Calculated properties

Q: What does PET-OMat-S (machine-learned potential) give for orthorhombic RuPN [Pmn2$_{1}$] (chemically ordered, Pmn21)?
A: The volume is 11.6 Å³/atom.

Q: What does DFT (PBEsol) give for SrTiO3 [I4/m] (-2% biaxial strain in the (001) plane)?
A: The volume is 13.5 Å³/atom.
In the lab, unstrained SrTiO3 (Pm-3m) shows a volume of 11.85 Å³/atom (diffraction).

Task: estimate the DFT (r2SCAN) result for orthorhombic PdZn [Pmmn].
Answer: volume 14.3 Å³/atom
In experiments on PdZn (P4/mmm), the volume is 14.06 Å³/atom (diffraction).

Q: What does DFT (PBEsol) give for HfAuZn4 [P6/mmm] (-1.6% uniaxial strain along [0001])?
A: The volume is 15.3 Å³/atom.

Task: estimate the GFN1-xTB (tight binding) result for hexagonal Ti$_{4}$PbC$_{3}$ [P6$_{3}$/mmc].
Answer: volume 12.2 Å³/atom

Task: estimate the DFT (PBEsol) result for HfTiVTa2C5 [Pm] (+1.6% biaxial strain in the (001) plane).
Answer: volume 10.8 Å³/atom

Task: estimate the DFT (PBEsol) result for hexagonal Nb$_{2}$NiAl$_{3}$ [P6$_{3}$/mmc] (biaxially strained by -2.4% in the (10$\bar{1}$0) plane).
Answer: volume 14.1 Å³/atom

Q: What does DFT (r2SCAN) give for Y3Ge7 [Cmmm] (+1.2% biaxial strain in the (001) plane)?
A: The volume is 20.9 Å³/atom.

Task: estimate the MS0 result for trigonal Hf$_{3}$ZrBi$_{2}$As$_{2}$ [P3m1].
Answer: volume 22.1 Å³/atom

Task: estimate the SevenNet-l3i5 (machine-learned potential) result for tetragonal CsRbOsO$_{4}$ [I$\bar{4}$] (I$\bar{4}$ configuration, 78% heteroatomic pairs).
Answer: volume 29.1 Å³/atom

Q: What does EAM (force field) give for trigonal Ta$_{2}$Ti$_{2}$Cu$_{3}$ [P3m1]?
A: The volume is 15.2 Å³/atom.

Task: estimate the rVV10 result for monoclinic Sn$_{3}$ZrSSe$_{7}$ [Cm].
Answer: volume 26.8 Å³/atom

Task: estimate the DFT (r2SCAN) result for orthorhombic TaAu$_{5}$ [Cmmm].
Answer: volume 17.6 Å³/atom

Q: What does MACE-MPA-0 (machine-learned potential) give for tetragonal Cr$_{8}$Ni [I4/mmm]?
A: The volume is 11.7 Å³/atom.

Task: estimate the M06-SX result for Ac2SeTeCl2 [P-3m1].
Answer: volume 30.1 Å³/atom

Task: estimate the DFT (r2SCAN) result for CsCl-type UAs.
Answer: volume 22.2 Å³/atom
Experiment gives UAs (Fm-3m) a volume of 23.96 Å³/atom (diffraction).

Q: What does hybrid DFT (HSE06) give for orthorhombic TaMo$_{2}$Pt$_{2}$Al$_{4}$ [C222] (pressure: 4 GPa)?
A: The volume is 15.1 Å³/atom.

Task: estimate the HSE06+D3 result for β-O (pressure: 0.5 GPa) (remark: doubtful: the pseudopotential, basis or grid may have caused an error).
Answer: volume 17.5 Å³/atom

Task: estimate the rev-vdW-DF2 result for trigonal Sn$_{3}$S$_{4}$Te$_{2}$ [P3m1] (biaxially strained by -1% in the (0001) plane).
Answer: volume 25.5 Å³/atom

Q: What does WC give for cubic Zr$_{6}$AgSn [Pm$\bar{3}$]?
A: The volume is 21.0 Å³/atom.

Task: estimate the DFT (r2SCAN) result for rhombohedral W$_{2}$CoNiSi$_{2}$ [R$\bar{3}$m].
Answer: volume 14.5 Å³/atom

Q: What does SevenNet-l3i5 (machine-learned potential) give for RbNiF6 [R-3m]?
A: The volume is 15.7 Å³/atom.

Task: estimate the DFT (r2SCAN) result for monoclinic Y$_{6}$Cu$_{6}$InGe$_{2}$ [C2/m] (pressure: 15 GPa).
Answer: volume 17.5 Å³/atom

Q: What does DFT (PBEsol) give for tetragonal Ca$_{3}$HfZrO$_{7}$ [I4mm]?
A: The volume is 13.8 Å³/atom.